Compound  Symmetry  Case  observed  Method  Result
YRu2Zn2C  P4/mmm  In substituting for Zn, 25% In  -  r2SCAN meta-GGA  a 4.089 Å; c-axis length 5.605 Å; avg. dopant–NN distance (5 neighbors) 2.614 Å; ΔV/V (per-atom volumes) 4.403 %
Ag1 Pd6 Pt1  P4/mmm, tetragonal  -  -  r2SCAN meta-GGA  a 3.930 Å; c-axis length 7.905 Å; mass density 12.81 g/cc; mean NN distance 2.771 Å; mean separation ⟨d⟩ between silver and its 12 closest neighbors 2.797 Å
Nb1 P1 Rh1  Pnma, orthorhombic  -  -  r2SCAN meta-GGA  a 6.349 Å; lattice parameter b 3.746 Å; c-axis length 7.155 Å
Pd2 S1 Se1 Te2  -  Br atom occupying a Se lattice site in a sheet, substitution level 1/4  -  r2SCAN+D3(BJ)  a 3.814 Å; thickness excluding van der Waals radii 8.013 Å; avg. dopant–NN distance (3 neighbors) 2.725 Å; relative change in area per atom -0.370 %
N2 Sc3  P3̄m1, trigonal  -  -  r2SCAN meta-GGA  a 3.211 Å; c-axis length 7.920 Å
Bi4 O11 Ta2  P1̄, triclinic  -  -  DFT (PBEsol)  a 6.574 Å; lattice parameter b 7.655 Å; c-axis length 9.889 Å
La4 Pt1 S2 Se1  P2/m, monoclinic  -  -  r2SCAN meta-GGA  a 7.409 Å; lattice parameter b 4.171 Å; c-axis length 7.464 Å
Bi2 Fe1 Hf1 O6  P2₁/c, monoclinic  Sn atom occupying a Bi lattice site, substitution level 1/8  -  r2SCAN meta-GGA  a 5.661 Å; lattice parameter b 5.833 Å; c-axis length 9.785 Å; avg. dopant–NN distance (3 neighbors) 2.225 Å; ΔV/V (per-atom volumes) 0.704 %
InSbTe2  P4/mmm  Si substituting for Sb, 1 in 8  -  r2SCAN meta-GGA  a 4.433 Å; c-axis length 6.189 Å; avg. dopant–NN distance (6 neighbors) 2.997 Å; ΔV/V (per-atom volumes) -1.672 %
Hg19 Rb5  I4/m, tetragonal  Cd atom occupying a Hg lattice site (4-fold site), substitution level 1/19  -  r2SCAN meta-GGA  a 11.78 Å; c-axis length 10.93 Å; avg. dopant–NN distance (4 neighbors) 2.932 Å; ΔV/V (per-atom volumes) -0.419 %
Bi1 Gd6 O12  R3̄, rhombohedral  -  -  DFT (PBEsol)  a 9.957 Å; c-axis length 9.413 Å
antifluorite Mg2Ge  Fm-3m  S substituting for Ge, 12.5% S  -  r2SCAN meta-GGA  a 6.358 Å; avg. dopant–NN distance (8 neighbors) 2.840 Å; ΔV/V (per-atom volumes) -0.428 %
C1 La1 Mo2 Si2  P4/mmm, tetragonal  -  -  r2SCAN meta-GGA  a 4.235 Å; c-axis length 5.481 Å
PrCoGe  P4/nmm  -  a = 4.149, c = 6.856 Å (diffraction)  DFT (PBEsol)  a 4.041 Å; c-axis length 6.716 Å; mass density 8.251 g/cc; mean NN distance 2.575 Å; closest atom–atom distance 2.392 Å
ordered In₀.₇₅Ga₀.₂₅Te  Cmmm, orthorhombic  Pb atom occupying a Ga lattice site, substitution level 1/4  -  r2SCAN meta-GGA  a 8.787 Å; lattice parameter b 12.33 Å; c-axis length 4.387 Å; avg. dopant–NN distance (6 neighbors) 3.180 Å; ΔV/V (per-atom volumes) 1.970 %
Ba2 Mg1 O6 Pt1  Fm3̄m, cubic  Zn atom occupying a Mg lattice site, substitution level 1/4  -  r2SCAN meta-GGA  a 8.090 Å; avg. dopant–NN distance (6 neighbors) 2.077 Å; ΔV/V (per-atom volumes) 0.138 %
Ag4 Rb2 S3  C2/m, monoclinic  Pb atom occupying an Ag lattice site (8-fold site), doped with 6.25% lead  -  r2SCAN meta-GGA  a 18.30 Å; lattice parameter b 4.279 Å; c-axis length 12.10 Å; avg. dopant–NN distance (8 neighbors) 3.035 Å; ΔV/V (per-atom volumes) 2.852 %
P1 S1 U1  P4/nmm, tetragonal  As atom occupying a S lattice site, substitution level 1/8  -  DFT (PBEsol)  a 3.734 Å; c-axis length 7.737 Å; avg. dopant–NN distance (5 neighbors) 2.780 Å; ΔV/V (per-atom volumes) 0.883 %
As1 Ni2  Fm3̄m, cubic  -  -  r2SCAN meta-GGA  a 5.420 Å
ordered W₀.₅Mo₄.₅Ge₃  C2, monoclinic  Nb atom occupying a Mo lattice site (6-fold site), substitution level 1/18  -  r2SCAN meta-GGA  a 11.04 Å; lattice parameter b 9.846 Å; c-axis length 4.993 Å; avg. dopant–NN distance (6 neighbors) 2.620 Å; ΔV/V (per-atom volumes) 0.494 %
Co8 Cu1  I4/mmm, tetragonal  -  -  r2SCAN meta-GGA  a 7.433 Å; c-axis length 3.545 Å
Fe4 Ge2 Lu1  -  (100)-oriented slab, with a thickness of about 10 Å  -  DFT (PBEsol)  a 3.755 Å; lattice parameter b 7.033 Å; mean NN distance 2.373 Å; thickness excluding van der Waals radii 10.27 Å
Ag2 Au1 Sn4  C2/m, monoclinic  -  -  r2SCAN meta-GGA  a 13.24 Å; lattice parameter b 4.442 Å; c-axis length 5.832 Å; mass density 8.971 g/cc; mean NN distance 2.827 Å; conventional unit cell angle β 106.7 deg
Cd4 S5 Te1 Zn2  Cm, monoclinic  -  -  r2SCAN meta-GGA  a 21.42 Å; lattice parameter b 4.090 Å; c-axis length 6.769 Å
Se3 Sn2 Sr1  P3̄m1, trigonal  As atom occupying a Se lattice site (next to 6 Sn), substitution level 1/12  -  r2SCAN meta-GGA  a 4.310 Å; c-axis length 10.62 Å; avg. dopant–NN distance (6 neighbors) 2.941 Å; ΔV/V (per-atom volumes) -1.300 %
Ir5Ge7  I4mm  Ru substituting for Ir (5-fold site), 1 in 15  -  r2SCAN meta-GGA  a 8.030 Å; c-axis length 6.121 Å; avg. dopant–NN distance (5 neighbors) 2.408 Å; ΔV/V (per-atom volumes) -0.215 %
Al2 Co1 Cu1 Ni1  P3m1, trigonal  -  -  r2SCAN meta-GGA  a 3.927 Å; c-axis length 4.848 Å; mass density 6.030 g/cc; mean NN distance 2.378 Å; closest atom–atom distance 2.325 Å
Ca2 N2 S1  C2/c, monoclinic  -  -  r2SCAN meta-GGA  a 13.74 Å; lattice parameter b 3.925 Å; c-axis length 6.746 Å; mass density 2.663 g/cc; mean NN distance 1.998 Å; conventional unit cell angle β 106.0 deg
InTaO4  C2/m  -  -  r2SCAN meta-GGA  a 13.28 Å; lattice parameter b 3.895 Å; c-axis length 6.963 Å; mass density 6.955 g/cc; mean NN distance 1.949 Å; conventional unit cell angle β 107.5 deg
Ir2 Pd1 Zn4  I4/mmm, tetragonal  -  -  r2SCAN meta-GGA  a 5.956 Å; c-axis length 5.922 Å
tetragonal hafnium(IV) oxide  -  Ce atom occupying a Hf lattice site, substitution level 1/8  -  HSE06 hybrid DFT  a 3.592 Å; c-axis length 5.186 Å; avg. dopant–NN distance (4 neighbors) 2.238 Å; ΔV/V (per-atom volumes) 2.708 %
Mn3N2  I4/mmm  -  a = 2.974, c = 12.126 Å (tetragonal)  DFT (PBEsol)  a 2.815 Å; c-axis length 11.58 Å